Computed values

α-TaBiO4
functional: HSEsol
calculated smallest direct band-gap energy E_g,dir: 4.53 eV
experiment: TaBiO4 (P-1): band gap 2.77 eV (powder, UV-visible diffuse reflectance)

Pb3Y5 [P6_3/mcm]
functional: PET-OMATPES (a learned potential that was trained on r2SCAN), at its own relaxed structure and not DFT's
enthalpy of formation: -0.76 eV per atom
experiment: formation enthalpy -518.4 kJ/mol (high-temperature direct synthesis calorimetry)

Pb2V2O5(SeO3)2 [P-1], on the r2SCAN structure
functional: HISS
calculated smallest direct band-gap energy E_g,dir: 4.19 eV

Ga3Co [P4_2/mnm]
functional: optB86b-vdW
magnetic moment: 0.00 μB/atom

schreibersite (Fe3P)
functional: BEEF-vdW
magnetic moment: 1.55 μB/atom
experiment: saturation moment per atom 1.38 μB

Cu3BiS3 [P2_12_12_1]
functional: rVV10
a: 6.875 angstrom
unit-cell edge length b: 7.567 angstrom
lattice parameter c: 10.658 angstrom
experiment: a = 6.716, b = 7.723, c = 10.395 Å (diffraction, on the paper's own axes)

double perovskite WMgBa2O6 [Fm-3m]
functional: GGA-PBE
remark: without LO-TO splitting
ω_max(Γ): 778 cm⁻¹
experiment: highest zone-centre phonon 813 cm⁻¹ (powder, Raman)

LiAlPO5H [P-1]
functional: r2SCAN+rVV10
E_coh: 5.43 eV per atom

alpha-NbO2 [I4_1/a]
functional: r2SCANh
enthalpy of formation: -2.81 eV per atom
experiment: formation enthalpy -796.2 kJ/mol (298 K)

γ-CuTi-type AgTi
functional: rVV10
enthalpy of formation: -0.06 eV per atom
experiment: formation enthalpy -3.199 kJ/mol (powder, direct synthesis calorimetry)

wurtzite BeO [P6_3mc]
functional: RPBE
remark: without LO-TO splitting
ω_max(Γ): 844 cm⁻¹
experiment: highest zone-centre phonon 1097 cm⁻¹ (bromellite, Raman)

double perovskite FeNaCs2Cl6
functional: revPBE+D3
calculated smallest direct band-gap energy E_g,dir: 0.93 eV
experiment: band gap 2.48 eV (cubic ordered double perovskite, single crystal, 90 K, optical absorption)

Cd12Ge17B8O58 [P-4]
functional: AM05
a: 14.978 angstrom
lattice parameter c: 4.724 angstrom
experiment: a = 14.928, c = 4.697 Å (293 K, diffraction)

defect stannite In2HgTe4
functional: rev-vdW-DF2
G_iso: 13.6 GPa
isotropic modulus of elasticity E: 35.1 GPa
isotropic Poisson ratio ν: 0.287
C11: 39.4 GPa
C12: 25.8 GPa
C13: 20.3 GPa
experiment: C11 43.1 GPa (defect stannite, single crystal, 77 K or room temperature, ultrasonic pulse superposition), C12 25.4 GPa (defect stannite, single crystal, ultrasonic pulse superposition), C13 21.8 GPa (defect stannite, single crystal, 77 K, ultrasonic)

zinc-blende InP [F-43m]
functional: MS2
longitudinal sound speed c_l: 4.86 km/s
S-wave velocity V_S: 2.63 km/s
Θ_D: 293 K
experiment: longitudinal speed of sound 5.13 km/s, transverse speed of sound 3.08 km/s, Debye temperature 420 K (cubic, 300 K)

TlBiS2 [R-3m]
functional: RPBE
cell volume per atom: 29.2 Å3/atom
experiment: volume 26.59 Å³/atom (295 K, diffraction)